First-principles data

formula, space group, case, theory, remark, result, observed
NbW2Mo4, Fmmm, "(100) surface, 6.3 Å slab", HSE06, doubtful: it includes the strain energy of another functional's geometry, γ_surf 3.76 J/m², -
Sc4Sb3AsO12, R3m, -, r²SCAN, -, electron effective mass m* 0.70 m_0, -
Zr6NO2, Pnnm, -, MACE-MPA-0 (machine-learned potential), -, lowest zone-centre optic mode frequency (negative when imaginary) 76.23 cm⁻¹, -
Hf3Se, I-4, "(110) surface, 15.3 Å slab", r²SCAN, -, density of electronic states g(E) within roughly 0.2 eV on either side of the Fermi level 0.745 states/eV per atom, -
SrZrO3, Pmc21, -, PBEsol, -, ΔHf -3.40 eV/atom, SrZrO3 (Pnma): formation enthalpy = -422.6 kcal/mol (298 K)
CoNi7Si2Ge2, Pm, "aluminum dopant on a silicon site (Al_Si) (next to 10 Ni), 1 out of 4", MACE-MPA-0 (machine-learned potential), -, substitutional energy 0.12 eV, -
BaSiP2O8, C2/m, "molybdenum dopant on a silicon site (Mo_Si), 1 out of 4", r2SCAN+rVV10, doubtful: it includes the strain energy of another functional's geometry, substitutional energy 3.45 eV, -
ScIn3GaN5, Imm2, "(100) surface, 5.2 Å slab", r2SCAN+D3(BJ)-ATM, "doubtful: the cells may differ in a second way, such as a distortion that only some of them made, so their differences needn't come from the stated change", EA 4.39 eV, -
CdS, Pmmn, "Cl substituting for S (site 1 of 2), 1 in 12", r2SCAN+rVV10, -, substitutional energy 0.95 eV, -
NaLi3Au4Br8, R-3m, -, PET-OMat-S (machine-learned potential), -, volume per atom 30.0 Å3/atom, -
Sr2FeTaO6, P21/c, "(010) surface, 8.4 Å slab", r2SCAN+rVV10, not the ground state, maximum atom-resolved spin moment 4.060 μ_B, -
Sr2MnO3F, P4/nmm, "(100) surface, 3.8 Å film", r2SCAN+rVV10, not the ground state, EA 3.41 eV, -
HfNiGe2, Pmn21, "(100) surface, 7.8 Å slab", LDA, -, work function φ 4.47 eV, -
BiTaO4, P-1, -, HSE06, -, calculated largest gap near EF 4.250 eV; calculated energy gap between occupied and unoccupied states 4.250 eV, "band gap = 2.77 eV (powder, UV-visible diffuse reflectance)"
Hf5S3Se5Te2, P3m1, "neutral sulfur-on-selenium antisite defect (S_Se) (site 5 of 5), 45 atoms per supercell", r2SCAN+D3(BJ), -, density of electronic states g(E) within roughly 0.4 eV on either side of the Fermi level 0.204 states/eV per atom, -
Hf2ZrTiS8, Pm, "two-dimensional (2D) nanosheet, 2-layer slab", r2SCAN+D3(BJ), -, cleavage energy 0.37 J/m², -
Sc2PtRh7In6, Pm, -, PBEsol, -, enthalpy of mixing ΔH_mix from the R-3m end members ScRh4In3 and ScPt4In3 4.198 meV atom⁻¹, -
Li2AuSn2, Fddd, "platinum dopant on a gold site (Pt_Au), 1 out of 6", PBEsol, -, density of electronic states g(E) within roughly 0.4 eV on either side of the Fermi level 0.280 states/eV per atom, -
Ni2CuAl, R-3m, "silver dopant on a nickel site (Ag_Ni) (next to 3 Al and 9 Ni), 6.25% Ag doping", r²SCAN, -, density of electronic states g(E) within roughly 0.4 eV on either side of the Fermi level 0.763 states/eV per atom; near-EF spin polarization -41.24 %; total magnetic moment per cell 5.254 μ_B; maximum atom-resolved spin moment 0.638 μ_B, -
LaZnAl, C2/m, "(110) surface, 7.9 Å slab", HSE06, -, work function φ 3.15 eV, -
Pt7Cu4, P-1, -, PET-OMAD-S (machine-learned potential), -, lowest zone-centre optic mode frequency (negative when imaginary) 62.49 cm⁻¹, -
PtPdSi, Cm, "neutral Pd vacancy (11-fold site), 27-atom cell, from the pure elements", r²SCAN, doubtful: it includes the strain energy of another functional's geometry, energy of formation 1.01 eV, -
Hf2Ti2SnS10, -, "chlorine dopant on a sulfur site (Cl_S) (next to 1 Sn and 2 Ti) in a sheet, 1 out of 30", WC, -, work function φ 5.68 eV, -
Al21Si2P10As9, P3, two widely spaced dopants, LDA, doubtful: it includes the strain energy of another functional's geometry, energy of the pair relative to the two isolated defects -0.049 eV, -